Calculations on A15 V₃Pt (6 GPa) with DFT (LDA) yield a density of electronic states g(E) within roughly 0.2 eV on either side of the Fermi level of 1.426 states/eV per atom.
With DFT-HSE06, we obtain for DyAgSe2 [R-3m] (remark: doubtful: the run may have ended in a false, metastable or unconverged electronic or spin state) a density of electronic states g(E) within roughly 0.2 eV on either side of the Fermi level of 0.713 states/eV per atom and a spin polarisation in the vicinity of the Fermi level of -95.27 %.
Calculations on CoPt₃ [Pm3̄m] with DFT-PBEsol yield a magnetic moment of 0.74 μ_B/atom. As measured, it has a saturation moment per atom of 0.61 μB.
Calculations on CaPbMo₂O₈ [I4̄] with DFT-HSE06 yield a computed VBM–CBM gap of 4.11 eV.